MgHgTe2 (R3m) / r2SCAN+rVV10 / calculated band gap 0.63 eV
LiGa5S8 (C2) / HSE06 / calculated band gap 2.84 eV
two-layer pseudowollastonite (CaSiO3) / HSE06 / calculated band gap 6.54 eV
KBaAlTe3 (Pnma) / HSE06 / calculated band gap 1.84 eV
CsRb2NaW2S8 (P-3m1) / HSE06+D3 / calculated band gap 2.85 eV
Co3Al4 (R-3m) / r2SCAN / calculated band gap 0.00 eV
Lu2Zr11C12 (P-1) / r2SCAN / calculated band gap 0.00 eV
Mg3Zn12GeF32 (C2) / HSE06 / calculated band gap 4.71 eV
EuBi6Ge5Te15 (P31m) / HSE06 / calculated band gap 1.15 eV
Rb3BaSrTaO6 (C2) / HSE06 / calculated band gap 4.42 eV
CsScTe4 (P4/nbm) / HSE06 / calculated band gap 0.40 eV
LaAuSn (F-43m) / HSE06 / calculated band gap 0.32 eV
TlInS2-II (R-3m) / r2SCAN+rVV10 / calculated band gap 0.89 eV; vs lab value: TlInS2 (layered, C2/c): band gap 2.28 eV (fundamental absorption edge)
ErNb4Se8 (P63/mmc) / r2SCAN+rVV10 (remark: 4f levels left out) / calculated band gap 0.00 eV
MgZn4Te5 (I-4) / DD-RSH-CAM with spin-orbit coupling / calculated band gap 2.71 eV
beta-HfB2O5 / r2SCAN / calculated band gap 5.00 eV
RbNa2Ba2H5Br2 (I4/mmm) / HSE06 / calculated band gap 4.35 eV
Li2Mg3Al2Te2Se5 (P-3m1) / r2SCAN+rVV10 / calculated band gap 1.35 eV
In15GeIrSi7O40 (P1) / r2SCANh / calculated band gap 1.88 eV
SrCuZnGaS4 (P3_1) / HSE06 / calculated band gap 2.88 eV
CuIrTe2 (R-3m) / HSE06 / calculated band gap 0.00 eV
mazorite (Ba3(PO4)2) / DD-r2SCANH with spin-orbit coupling / calculated band gap 8.80 eV
CrSnF7 (P21/c) / HSE06 / calculated band gap 5.18 eV
AgCuGaBS4 (Pc) / r2SCAN+rVV10 / calculated band gap 2.07 eV
Cu3Se2 (Imma) / r2SCAN / calculated band gap 0.00 eV
Ag2CdSnSe2S2 (P21) / HSE06 / calculated band gap 1.16 eV
Ca3TeO6 (P2_1/c) / HSE06 / calculated band gap 5.54 eV
Sr3ZrSi2O9 (P-3m1) / HSE06 / calculated band gap 5.47 eV
Ca7Cd4Sb4Te5 (R-3m) / G0W0 with spin-orbit coupling / calculated band gap 1.36 eV
Ca15Sc(BO3)(SeO3)15 (P1) / r2SCANh / calculated band gap 5.29 eV
PbO2 (P-3m1) / HSE06 with spin-orbit coupling / calculated band gap 1.62 eV; vs lab value: PbO2 (β, P42/mnm): optical gap 1.7 eV
LiB20N20 (P-1) / HSE06 / calculated band gap 0.00 eV